Task: estimate the GGA-PBEsol result for a nanosheet of ordered In0.5Al0.5S0.5Se0.5 (remark: doubtful).
Answer: EA 3.59 eV

Task: estimate the WC result for the beta-Ga2O3 (100) surface (slab thickness = 18.2 Å).
Answer: EA 5.18 eV
In the lab, it shows an electron affinity of 4 eV (single crystal, (100) face, photoemission spectroscopy).